Simulation summary

Compound; Symmetry; System; Functional; Remark; Result; experiment
HgCuAgSiSe4; I-4; Na-on-Hg substitution; a hydrogen-like model (on r2SCAN's band mass); a hydrogen-like estimate; "defect's acceptor level, above the valence-band top 0.04 eV; defect's deepest level, from the nearer band edge 0.04 eV"; -
stannite-type ZnCu2SiTe4; -; -; a search for surface states (r2SCAN); "may differ on a face or cut of like energy; a narrow gap among heavy atoms, without spin-orbit coupling"; "calculated reach of empty surface states into the gap 0.00 eV; calculated reach of filled surface states into the gap 0.00 eV; calculated part of the gap that surface states fill 0.00 eV"; -
SnZrMg2(103) slab; P4/nmm; -; r2SCAN meta-GGA; -; surface energy 0.81 J/m2; -
La4As2I3; P-3m1; -; r2SCAN+rVV10; -; net magnetic moment 0.00 μB/atom; -
CrNiAg2F7 weberite; -; -; r2SCAN+U; -; formation energy -2.19 eV/atom; -
Sn2ZrS4; Pbam; -; r2SCAN+rVV10; -; "shear modulus 12 GPa; Young's modulus 30 GPa"; -
In2CuAsTe2; I-4m2; -; HSE06 with spin-orbit coupling where it matters, averaged at 300 K, over all directions; -; mean hole mass in HSE06 0.43 mₑ; -
Ga3RhY3; Cmcm; -; r2SCAN meta-GGA; -; "shear modulus 46 GPa; Young's modulus 115 GPa"; -
CrHfSi; Pnma; -; r2SCAN meta-GGA; -; "density 9.04 g/cm³; energy above competing phases -27 meV/atom; cohesive energy 5.44 eV/atom; states at Fermi level 0.53 per eV per atom"; -
pyrochlore yttrium hafnate(110) slab; Fd-3m; -; r2SCAN meta-GGA; -; "semilocal electron affinity 2.15 eV; semilocal ionisation energy 5.91 eV"; -
MnNd2N3; Immm; neutral N vacancy; r2SCAN meta-GGA; 4f moments left out; change of the net moment by a vacancy 0.86 μB; -
GaIn11Y12S36; Pm; -; HSE06+D3; -; formation energy -1.49 eV/atom; -
Fe4Hf4Ge7; I4/mmm; -; r2SCAN meta-GGA; -; "shear modulus 90 GPa; Young's modulus 222 GPa"; -
CrSiF6; P-1; -; r2SCAN+U; the magnetic order is undecided; "largest atomic moment 3.19 μB; magnetisation 0.50 T; lead of parallel spins over the best other order 0.0 meV per magnetic atom"; -
AgAsTeO6; P-31c; -; HSE06 hybrid DFT; -; "calculated least direct gap 2.11 eV; calculated band gap with spin-orbit coupling 2.06 eV"; -
Bi16Al31CrSb16; C2; -; r2SCAN+rVV10; -; formation energy -0.08 eV/atom; -
Fe2NiB; Pnma; -; r2SCAN meta-GGA; -; "density 7.70 g/cm³; energy above competing phases 72 meV/atom; cohesive energy 5.19 eV/atom; states at Fermi level 0.50 per eV per atom"; -
Ga2GeSe; I-42d; temperature: 300, doping: 20; scattering in proportion to the density of states in r2SCAN with spin-orbit coupling; -; "Seebeck coefficient with 10²⁰ electrons per cm³ at 300 K, with scattering in proportion to the density of states 30 μV/K; Seebeck coefficient with 10²⁰ holes per cm³ at 300 K, with scattering in proportion to the density of states 76 μV/K"; -
silver bismuth sulphide (AgBiS2); R-3m; -; optB86b-vdW; -; volume 22.0 Å³/atom; AgBiS2 (P-3m1): volume = 22.79 Å³/atom (diffraction)
BiInO3; Pna21; -; HSE06 hybrid DFT; -; calculated band gap 4.14 eV; -
Ir3AsSe7; R3; -; r2SCAN+rVV10; -; net magnetic moment 0.00 μB/atom; -
Mo3N2; R-3m; (10-11) surface; DFT (PBEsol); -; surface energy 2.78 J/m2; -
Au2CaO4; I41/a; -; HSE06 hybrid DFT; -; calculated least direct gap 3.35 eV; -
PdAl7Ru8O32; P-1; -; r2SCAN meta-GGA; -; net magnetic moment 0.00 μB/atom; -
tin ditelluride (SnTe2); I4/mcm; (201)-oriented surface; r2SCAN+rVV10; -; work function 4.92 eV; -
TiTe4(110) slab; P4/mcc; -; r2SCAN meta-GGA; -; work function 4.47 eV; -
Ni2Ge3O8; C2/m; (001) surface, another cut; r2SCAN+U; -; surface energy 1.28 J/m2; -
SnAg2Te3; Cc; -; r2SCAN+rVV10; -; volume 32.9 Å³/atom; -
W3Ta13; Amm2; -; r2SCAN meta-GGA; -; "density 17.13 g/cm³; energy above competing phases 23 meV/atom; cohesive energy 7.99 eV/atom; states at Fermi level 1.05 per eV per atom"; -
Zr2TiN2; C2/m; -; r2SCAN meta-GGA; -; formation energy -1.64 eV/atom; -
aluminum orthotantalate (AlTaO4); P2/c; -; HSE06 hybrid DFT; -; net magnetic moment 0.00 μB/atom; -
In2ZnGeN4; I-42m; -; r2SCAN meta-GGA; -; "shear modulus 72 GPa; Young's modulus 187 GPa"; -